DFT results

## SnGeF4 in C2
hybrid DFT (HSE06) results
calculated E_gap: 4.69 eV

## brannerite-type ZnV2O6
r2SCAN+rVV10 results
frequency of the softest optical mode at the Brillouin-zone center: 78 cm-1
top of the phonon spectrum at Γ with the LO–TO correction applied: 976 cm-1

## CaBe3O4 in P-62c
DFT (r2SCAN) results
E_f: -2.96 eV per atom

## stannite-type Cu2HgSnSe4
hybrid DFT (HSE06) results
cell volume per atom: 24.9 Å³/atom
measured: volume 24.25 Å³/atom (diffraction)

## hexagonal SrNi2Be3Al6 in P6/mmm
DFT-PBE results
D_calc: 3.53 g/cm3
formation energy with respect to competing phases: 53 meV/atom
cohesive energy: 3.88 eV per atom
DOS(EF): 0.27 per eV per atom

## tetragonal Al2CF2 in I-4m2
r2SCAN+D4 results
D_calc: 2.84 g/cm3
formation energy with respect to competing phases: 224 meV/atom

## orthorhombic BiIBrCl in Pnma
r2SCAN+D4 results
electron DOS mass: 2.30 m0
closest approach in energy of the next band to the lowest conduction band in the vicinity of the CBM: 0.00 eV
minimum directional electron effective mass: 0.25 m0
effective electron mass mn* in the direction of largest mass: 4.99 m0
interband spacing to the next-higher band at the electron band edge: 0.01 eV
hole DOS mass: 4.37 m0

## orthorhombic Na3O(NO2) in Amm2
DFT (r2SCAN) results
clamped-ion dielectric permittivity ε(∞): 3.10
frequency of the softest optical mode at the Brillouin-zone center: -78 cm-1
top of the phonon spectrum at Γ with the LO–TO correction applied: 1357 cm-1

## cubic KTaO3
DFT (r2SCAN) results
calculated lowest direct bandgap: 3.28 eV
measured: smallest direct gap 4.15 eV (295 K, spectroscopic ellipsometry)

## rhombohedral Ca3SbN in R-3m
DFT (r2SCAN) results
magnetic moment per atom: 0.00 μB/atom

## vacancy-ordered double perovskite K2PdCl6 in Fm-3m
G0W0 from r2SCAN (with r2SCAN's spin-orbit coupling added) results
calculated min. direct gap (G0W0, incl. SOC): 3.31 eV
calculated G₀W₀+SOC gap difference Eg(direct) − Eg(fundamental): 0.04 eV

## LiMgCd in P3m1
DFT (r2SCAN) results
flat-surface absorptance averaged over the solar spectrum: 28 %
plasmonic quality factor −ε1/ε2 at 300 nm: 2.70
optical reflectivity at a wavelength of 300 nm: 80 %
daylight transmittance at a film thickness of 10 nm: 18 %
polarised reflectance contrast ΔR at 300 nm: 7 points
Ep,mid/Ep,max of the three principal plasma energies: 0.85

## hexagonal CaAuAs in P-62m
DFT (r2SCAN) results
magnetic moment per atom: 0.00 μB/atom

## tetragonal Ba2ScO3F in I4mm
hybrid DFT (HSE06) results
calculated lowest direct bandgap: 5.25 eV

## tetragonal LiScO2 in I4_1/amd
DFT (r2SCAN) results
E_f: -3.24 eV per atom

## IrSn2 in I4/mmm
DFT (r2SCAN) results
E_f: -0.14 eV per atom

## orthorhombic NaZnAs in Pnma
r2SCAN+rVV10 results
electron DOS mass: 0.08 m0
minimum directional electron effective mass: 0.07 m0
effective electron mass mn* in the direction of largest mass: 0.11 m0
interband spacing to the next-higher band at the electron band edge: 0.24 eV
hole DOS mass: 1.30 m0
mh* along the lightest direction: 0.61 m0

## NdTaO4 in Cmc21
DFT (r2SCAN) results
cell volume per atom: 13.4 Å³/atom
measured: NdTaO4 (C2/c): volume 13.12 Å³/atom (diffraction)

## tetragonal TlBF4 in I4_1/amd
hybrid DFT (HSE06) results
clamped-ion dielectric permittivity ε(∞): 2.17
frequency of the softest optical mode at the Brillouin-zone center: 19 cm-1
top of the phonon spectrum at Γ with the LO–TO correction applied: 1153 cm-1

## orthorhombic Pb2OF2 in Ibam
r2SCAN+rVV10 results
cell volume per atom: 18.4 Å³/atom
measured: Pb2OF2 (P42/nmc): volume 19.02 Å³/atom (diffraction)

## NaVO3 in Cm
DFT (r2SCAN) results
calculated E_gap: 1.22 eV
measured: NaVO3 (C2/c): band gap 3.1 eV (powder, 295 K, diffuse reflectance)

## triclinic BaMgAs2O7 in P-1
DFT (r2SCAN) results
E_f: -2.17 eV per atom

## TlI-type AgCl
hybrid DFT (HSE06) results
calculated lowest direct bandgap: 3.52 eV
measured: AgCl (Fm-3m): smallest direct gap 5.15 eV

## tetragonal LiIrSb in P4/nmm, element: Sb
PBEsol, harmonic results
DFT-PBEsol per-axis ⟨u²⟩^(1/2) of Sb at T = 298 K: 0.091 angstrom

## cubic ZnIn2S4 in Fd-3m
r2SCAN+rVV10 results
electron DOS mass: 0.16 m0
minimum directional electron effective mass: 0.17 m0
effective electron mass mn* in the direction of largest mass: 0.17 m0
interband spacing to the next-higher band at the electron band edge: 0.13 eV
hole DOS mass: 9.80 m0
mh* along the lightest direction: 1.53 m0

## monoclinic CaB2O4 in C2
DFT (r2SCAN) results
remark: without LO-TO splitting
ω_max(Γ): 1497 cm-1

## tetragonal RbCuMgSe2 in I-4m2, temperature: 300, carriers: holes, doping: 19
AMSET in r2SCAN with spin-orbit coupling results
μh (AMSET, 300 K): 3 cm²/Vs
S (AMSET, p = 10¹⁹ cm⁻³, T = 300 K): 511 μV/K
p-type PF_max (AMSET, 300 K): 37.9 μW/(cm K²)

## monoclinic TlAuCl4 in C2/c
r2SCAN+rVV10 results
cell volume per atom: 27.1 Å³/atom
measured: volume 28.26 Å³/atom (diffraction)

## tetragonal Cs3Pb2I3Cl4 in I4/mmm
r2SCAN+rVV10 results
cell volume per atom: 41.4 Å³/atom

## rhombohedral NaGaTe2 in R3m
DFT (r2SCAN) results
calculated E_gap: 0.00 eV

## tetragonal RbMg4Bi2Te in P4/mmm
r2SCAN+rVV10 results
cell volume per atom: 32.4 Å³/atom

## monoclinic Sc3HfSe5 in Cm
r2SCAN+rVV10, for the best-conducting or the mean polarisation results
remark: above a zero of ε1 at 1.84 eV that is too damped to count
Epl of the lowest plasmon mode (best-conducting or average polarization): 19.29 eV